PBEsol gives a 2D sheet of PbSe (on the lattice of SnSe) a theoretical minimum direct band gap of 1.024 eV. rVV10 predicts that PbZnSeTe (space group R3m) has a G<sub>H</sub> of 9.64 GPa, a Hill Young's modulus E<sub>H</sub> of 25.65 GPa, a stiffness matrix element C11 of 53.99 GPa, a stiffness matrix element C12 of 22.71 GPa and a stiffness matrix element C13 of 14.94 GPa. PBE predicts that B2 YZn (space group Pm-3m) has a cell length a of 3.580 Å, a calculated density of 5.585 g cm⁻³ and a mean distance to the closest neighbouring atom of 3.100 Å. In experiments on YZn (Pm-3m), a = 3.577 Å (CsCl type, 298 K). PBEsol predicts that TiSi<sub>2</sub>N<sub>4</sub> (space group I-42d) has a theoretical minimum direct band gap of 2.040 eV. PBEsol predicts that CdAgPO<sub>4</sub> (space group Cmcm) has a theoretical E<sub>g</sub> of 0.90 eV. PBE predicts that CoCuIn<sub>3</sub> (space group P3m1) (+1% biaxial strain in the (11-20) plane) has an atomic volume of 19.0 A^3/atom. PET-OMat-S (machine-learned potential) gives GaYN<sub>2</sub> (space group P-6m2) a wavenumber of the lowest-lying optical phonon at the Brillouin zone centre (negative if imaginary) of -264.1 cm^-1. HSEsol gives BaPbTiSnO<sub>6</sub> (space group Aem2) a theoretical E<sub>g</sub> of 4.05 eV. r²SCAN gives ordered ZnS<sub>0.5</sub>Se<sub>0.5</sub> (space group P3m1) an atomic volume of 21.0 A^3/atom. PBE predicts that ordered Mg<sub>0.5</sub>Zn<sub>0.5</sub>O (space group Pmn2<sub>1</sub>) has a directionally averaged hole effective mass (harmonic mean) of 0.853 m₀. PBE+rVV10L gives SnGe<sub>3</sub>Si<sub>8</sub> (space group P3m1) (+2.4% biaxial strain in the (0001) plane, other dimensions held) a theoretical E<sub>g</sub> of 0.00 eV. r²SCAN predicts that Ca6AuSiN2 (space group Fm-3m) (on the lattice of Ca6SiGeN2) has a D(E) averaged from about 0.2 eV below to about 0.2 eV above E<sub>F</sub> of 0.574 states/eV per atom, a G<sub>H</sub> of 39.78 GPa, a Hill Young's modulus E<sub>H</sub> of 98.40 GPa, a stiffness matrix element C11 of 115.7 GPa, a stiffness matrix element C12 of 35.63 GPa and a stiffness matrix element C44 of 39.60 GPa. vdW-DF predicts that WMoS<sub>2</sub>Se<sub>2</sub> (space group P-6m2) (+3% biaxial strain in the (0001) plane) (remark: without LO-TO splitting) has a highest-frequency Γ mode without LO–TO splitting of 405 cm^-1. PBEsol predicts that PtNiGe (space group P63/mmc) has a ΔE<sub>f</sub> of -0.27 eV/atom. r²SCAN gives Ag3VF8 (space group Cmcm) a maximum local spin moment of 0.880 μ_B. PBEsol predicts that HAlO2 (space group Pa-3) (started as Pa-3) has a cell length a of 4.765 Å, a calculated density of 3.683 g cm⁻³, a mean distance to the closest neighbouring atom of 1.380 Å and a minimum Al–neighbor distance d<sub>min</sub> of 1.954 Å. As measured, HAlO2 (diaspore, Pnma) has a density of 3.44 g/cm³ (printed as specific gravity). WC gives Mo<sub>3</sub>RuNi<sub>2</sub>Si<sub>3</sub> (space group P3m1) a D(E) averaged from about 0.2 eV below to about 0.2 eV above E<sub>F</sub> of 0.306 states/eV per atom. GW (G0W0 from PBE) gives ZnSiN2 (space group P3m1) (at 6 GPa) a theoretical E<sub>g</sub> of 1.97 eV. PW91 predicts that TiO2-II (space group Pbcn) (at 6 GPa) has a theoretical E<sub>g</sub> of 2.68 eV. Experimentally, TiO2 (Pbcn) has an optical gap of 3.18 eV (nanostructure, roughly, taken as an indirect gap, at an unstated temperature, by EELS and diffuse reflectance, on a nanocrystalline powder). PBEsol predicts that InGa<sub>2</sub>Al<sub>3</sub>Sb<sub>6</sub> (space group Cm) has a ΔE<sub>f</sub> of -0.10 eV/atom. Tersoff (force field) gives Si<sub>6</sub>C (space group R3m) (-1.5% uniaxial strain along [11-20]) an atomic volume of 16.7 A^3/atom. PET-MAD-S 1.6 (machine-learned potential) gives NaBiS<sub>2</sub> (space group I4<sub>1</sub>/amd) (-2% biaxial strain in the (001) plane) an energy difference ΔE with respect to the unstrained lattice of 9.746 meV/atom and an average in-plane stress (σ<sub>xx</sub> + σ<sub>yy</sub>)/2 (tensile > 0) of -3.491 GPa. PET-OMat-S (machine-learned potential) predicts that HfZr<sub>2</sub>CN<sub>2</sub> (space group C2/m) (+0.5% biaxial strain in the (001) plane) has an energy difference ΔE with respect to the unstrained lattice of 0.846 meV/atom and an average in-plane stress (σ<sub>xx</sub> + σ<sub>yy</sub>)/2 (tensile > 0) of 2.206 GPa. LDA gives BiAlS3 (space group R3c) (at 1 GPa) an atomic volume of 20.1 A^3/atom.